optB86b-vdW predicts that MgBeSi2As3P [P1] has a harmonic mean of the directional hole effective masses of 0.294 m_0. hybrid DFT (HSE06) gives Pb substituting for Si in MnFe2Si [Fm-3m] (1 in 8) (remark: doubtful: the result may owe much to the strain of another method's geometry) a near-Fermi-level density of states (DOS, window half-width ≈ 0.4 eV) of 0.440 states/eV per atom, a spin polarization around the Fermi energy of -38.65 %, a total spin moment ms of the cell of 66.48 μB and a maximum local spin moment of 3.499 μB. hybrid DFT (HSE06) predicts that a Pb_As center (5-fold site) in LaIrPdAs₂ [#129] (1 in every 16 substituted) (remark: doubtful: it includes the strain energy of another functional's geometry) has a substitution energy of 1.24 eV. DFT (PBEsol) predicts that a neutral Se_Ag center in AgSeF₅ [#9] (relative to the pure elements, supercell of 28 atoms) has a formation enthalpy of 2.47 eV. r2SCAN+rVV10 predicts that a Nb_V center in MgVO₃ [#63] (1 in every 8 substituted) has a total spin moment ms of the cell of 8 μB and a maximum local spin moment of 0.845 μB. hybrid DFT (HSE06) predicts that the (100) surface of TiW4 [I4/m] (10.6 Å film) has a calculated band gap Eg of 0.00 eV. DFT (r2SCAN) gives a (100) slab of BaNi₂Si (thickness ~10 Å, Ca replacing the outermost Ba atoms) a near-Fermi-level density of states (DOS, window half-width ≈ 0.2 eV) of 0.498 states/eV per atom. hybrid DFT (HSE06) gives vanadium on the Si site in beta-WSi₂ (1 in every 18 substituted) (remark: doubtful: the moment doesn't fit the electron count, so bands are partly filled on this k-mesh) a calculated E_gap (HOMO-LUMO) of 0.000 eV, a total spin moment ms of the cell of 1.75 μB and a maximum local spin moment of 1.707 μB. PET-OMat-S (machine-learned potential) predicts that WMo₈ [#139] has a frequency of the lowest Γ-point optical mode (negative values denote imaginary frequencies) of 118.2 cm⁻¹. DFT (LDA) gives the (010) surface of Y4CuIn [P21/m] (3.5 Å film) a WF of 2.28 eV. HSEsol predicts that Sr₃Ta₂TiO₉ [#164] has a near-Fermi-level density of states (DOS, window half-width ≈ 0.4 eV) of 0.196 states/eV per atom. DFT (r2SCAN) gives a neutral Al_Nb center in SrNbIr₂Al [#119] (relative to the pure elements, supercell of 25 atoms) a formation enthalpy of -0.72 eV. r2SCAN+SOC gives the (110) surface plane of Hf₂Zn₂Ga [#65] (8.0 Å thick film) a surface energy σ of 2.13 J/m². DFT (PBEsol) predicts that TiNiGe [Pnma] has a volume per atom of 13.5 Å^3/atom. DFT (PBEsol) gives the (110) surface plane of HfIrCuAl [#216] (8.8 Å thick film) a WF of 4.18 eV. DFT (PBEsol) predicts that Ga₆AsN₅ [#157] has an empirically estimated Vickers hardness of 13.12 GPa, a vL (polycrystal) of 6.671 km/s, a shear sound speed (polycrystalline) of 3.783 km/s and a θD^el of 534.8 K. PBEsol+DMFT gives CrIr₅ [#65] a highest long-lived on-site d-electron moment in the paramagnetic (PM) phase of 0.669 μB and a maximum equal-time d-shell moment of 2.118 μB. DFT (PBEsol) predicts that RhNiSi4 [R-3m] (remark: without LO-TO splitting) has a highest-frequency Γ mode without LO–TO splitting of 380 cm⁻¹. PBEsol+SOC gives a (0001) slab of Al (thickness ~14 Å, Ti replacing the outermost Al atoms) a WF of 4.55 eV. In the lab, YVO4 (I41/amd) shows a C44 of 48.2 GPa (zircon, 300 K, ultrasonic). In the lab, YVO4 (I41/amd) shows a Poisson's ratio of 0.33 (single crystal, Nd-doped). DFT (PBEsol) predicts that wakefieldite (YVO₄) has an elastic constant C44 of 45.87 GPa, a Poisson's ratio (Hill) of 0.337, a vL (polycrystal) of 6.925 km/s, a shear sound speed (polycrystalline) of 3.437 km/s and a θD^el of 486.6 K. MACE-MPA-0 (machine-learned potential) predicts that Co₃PtCu₃ [#160] has a B0 of 165 GPa. r2SCAN+D3(BJ) predicts that the (100) surface plane of ZrIn₂Al [#139] (10.3 Å thick film) has a calculated band gap Eg of 0.00 eV. SOGGA predicts that the (100) surface plane of Cs₂TlCl₅ [#107] (7.7 Å thick film) has an electron affinity χ of 4.40 eV. DFT (r2SCAN) gives an O_F center in Hg₃S₂F₂ [#199] (6.25% O-doped) an a-axis length of 8.185 angstrom, an average distance from the dopant site to its 3 nearest neighbors of 2.318 angstrom and a ΔV/V (per-atom volumes) of 0.079 %.